At the r²SCAN+U level, CoO<sub>6</sub>Se<sub>2</sub>Zn (No. 14) shows a theoretical lowest direct bandgap of 3.28 eV. At the r²SCAN+rVV10 level, Cl<sub>2</sub>H<sub>5</sub>NV (No. 11) shows a maximum on-site magnetic moment of 1.81 μB, a magnetization of 0.00 T and an energy gain of the FM state over the most stable alternative spin configuration of -265.1 meV per magnetic atom. According to r²SCANh, Au<sub>2</sub>C<sub>4</sub>N<sub>4</sub>PdRb<sub>2</sub> (No. 15) has a theoretical bandgap energy of 3.71 eV. According to r2SCAN, potassium lutetium manganese oxide (K<sub>2</sub>Lu<sub>2</sub>MnO<sub>5</sub>) (No. 160) has a crystal density of 6.30 g/cm³, an E<sub>compound</sub> − E<sub>competing</sub> phases of 33 meV/atom and an E<sub>coh</sub> per atom of 5.54 eV/atom. At the r²SCAN+rVV10 level, thallium silver cadmium selenide (TlAgCd<sub>2</sub>Se<sub>4</sub>) (No. 31) shows a crystal density of 6.19 g/cm³, an E<sub>compound</sub> − E<sub>competing</sub> phases of 23 meV/atom and an E<sub>coh</sub> per atom of 2.83 eV/atom. At the r2SCAN level, barium platinum hydride (Ba<sub>2</sub>PtH<sub>6</sub>) (No. 64) shows a theoretical bandgap energy of 2.10 eV. At the r2SCAN level, Hf3NiCu2Al3 (P-62m) shows a crystal density of 9.36 g/cm³, an E<sub>coh</sub> per atom of 5.25 eV/atom and a D(E<sub>F</sub>) of 0.39 per eV per atom. At the HSEsol level, GeK<sub>4</sub>Se<sub>4</sub> (No. 215) shows a theoretical lowest direct bandgap of 2.49 eV, a crystal density of 3.15 g/cm³ and an E<sub>compound</sub> − E<sub>competing</sub> phases of 99 meV/atom. Experimentally, GeK4Se4 (cubic) has a density of 3.155 g/cm³ (203 K, X-ray density). At the PBE level, praseodymium nickel germanide (PrNi<sub>3</sub>Ge<sub>2</sub>) (No. 191) (remark: 4f moments left out) shows a net magnetic moment μ of 0.00 μB/atom. According to r2SCAN, potassium lutetium sulfide (KLuS<sub>2</sub>) (No. 194) has a net magnetic moment μ of 0.00 μB/atom. At the r²SCAN+U level, Fe4SiO5(PO4)F (P2/m) shows a maximum on-site magnetic moment of 3.94 μB, a magnetization of 0.00 T and an energy gain of the FM state over the most stable alternative spin configuration of -66 meV per magnetic atom. According to r²SCAN+U, chromium oxide (Cr<sub>2</sub>O<sub>5</sub>) (No. 1) has a volume of 16.5 A^3/atom. At the r²SCAN+U level, silver manganese oxide (AgMnO<sub>2</sub>) (No. 12) shows a volume of 12.3 A^3/atom. According to PBE, B<sub>2</sub>CsF<sub>7</sub> (No. 5) has a crystal density of 2.36 g/cm³, an E<sub>compound</sub> − E<sub>competing</sub> phases of 8 meV/atom and an E<sub>coh</sub> per atom of 5.08 eV/atom. According to r²SCAN+rVV10, BrCl<sub>2</sub>CsCu (No. 140) has a theoretical bandgap energy of 0.00 eV. According to r2SCAN, GeO<sub>6</sub>SrTe (No. 149) has a G-modulus of 56 GPa and a Young modulus of 144 GPa. According to PBEsol, potassium platinum phosphide (K<sub>2</sub>PtP<sub>2</sub>) (No. 63) (compare: mixture) has a volume calculated with the PBEsol functional of 25.70 A^3/atom and an E<sub>form</sub> at the PBEsol level of -0.531 eV/atom. According to PET-MAD, by classical dynamics at 300 K, scandium iridium boride (ScIrB<sub>2</sub>) (No. 62) (temperature: 1600) has a linear thermal expansivity at 300 K by molecular dynamics using a universal machine-learned force field of 9.0 ppm/°C. At the r²SCAN+D4 level, beta-AgI (P63mc) shows a formation enthalpy of -0.28 eV/atom. Experiment gives it a formation enthalpy of -62 kJ/mol (at 298 K, from a thermochemical table). According to r²SCAN+rVV10, Ni3Tl (I4/mmm) (remark: the magnetic order is undecided) has a maximum on-site magnetic moment of 0.79 μB, a magnetization of 0.00 T, an abs((N_↑ − N_↓)/(N_↑ + N_↓)) at E<sub>F</sub> of 0.0 % and an energy gain of the FM state over the most stable alternative spin configuration of -3 meV per magnetic atom. At the r²SCAN+rVV10 level, alpha-CdP<sub>2</sub> shows a B<sub>0</sub> of 65 GPa. At the r2SCAN level, Ba<sub>4</sub>O<sub>12</sub>Os<sub>2</sub>TiZn (No. 166) shows a maximum on-site magnetic moment of 1.22 μB, a magnetization of 0.00 T and an energy gain of the FM state over the most stable alternative spin configuration of -76 meV per magnetic atom. At the r²SCAN+rVV10 level, O<sub>6</sub>P<sub>2</sub>Pb (No. 2) shows a theoretical bandgap energy of 4.80 eV. According to LAK, strontium beryllium phosphide (Sr<sub>2</sub>BeP<sub>2</sub>) (No. 72) has a net magnetic moment μ of 0.00 μB/atom. At the PBEsol+U+V (U and V by linear response) level, potassium iron oxide (KFeO<sub>2</sub>) (No. 33) (element: Fe) shows a highest PBEsol+U+V on-site magnetic moment of 3.59 μB. According to r²SCAN+rVV10, Li<sub>5</sub>OP (No. 12) has a crystal density of 1.68 g/cm³, an E<sub>compound</sub> − E<sub>competing</sub> phases of 36 meV/atom and an E<sub>coh</sub> per atom of 3.35 eV/atom. At the PBE level, beta-ClIn shows a net magnetic moment μ of 0.00 μB/atom. At the r²SCAN+rVV10 level, β-HgS (No. 216) shows a formation enthalpy of -0.20 eV/atom. Experiment gives HgS (F-43m) a formation enthalpy of -54 kJ/mol (β, cubic). According to r2SCAN, rubidium palladium chromium fluoride (RbPdCrF<sub>6</sub>) (No. 216) has a maximum on-site magnetic moment of 2.47 μB, a magnetization of 0.43 T and an energy gain of the FM state over the most stable alternative spin configuration of 22 meV per magnetic atom. According to r²SCAN+rVV10, ordered Rb<sub>0.5</sub>Na<sub>0.5</sub>VO<sub>3</sub> (No. 15) has a crystal density of 3.35 g/cm³, an E<sub>compound</sub> − E<sub>competing</sub> phases of -4 meV/atom and an E<sub>coh</sub> per atom of 5.44 eV/atom. According to r2SCAN, CdPa2O6 (I41/amd) has a formation enthalpy of -3.17 eV/atom. At the r2SCAN level, LuFe4Si2 (P42/mnm) (no spin) shows a volume of 12.6 A^3/atom.